DFT results

## kesterite Cu2ZnGeS4 [I-4]
LAK results
volume: 19.5 Å³/atom

## alpha-MgH<sub>2</sub>
DFT (PBEsol) results
volume: 10.1 Å³/atom
experimental value: volume = 10.27 Å³/atom (diffraction)

## Cs<sub>2</sub>AgVS<sub>4</sub> (cesium silver vanadium sulfide) [No. 70]
DFT (PBE) results
volume: 32.7 Å³/atom
experimental value: volume = 30.87 Å³/atom (diffraction)

## infinite-layer LaNiO<sub>2</sub>
r²SCANh results
volume: 13.1 Å³/atom

## rhombohedral perovskite CsGeCl<sub>3</sub>
DFT (r2SCAN) results
volume: 32.4 Å³/atom

## monoclinic CuF<sub>2</sub> [No. 14]
r²SCANh results
volume: 11.4 Å³/atom
experimental value: volume = 11.57 Å³/atom (diffraction)

## WAl<sub>4</sub> intermetallic [No. 8]
HSEsol results
volume: 15.7 Å³/atom

## BaSn<sub>5</sub> intermetallic [No. 191]
r²SCANh results
volume: 29.9 Å³/atom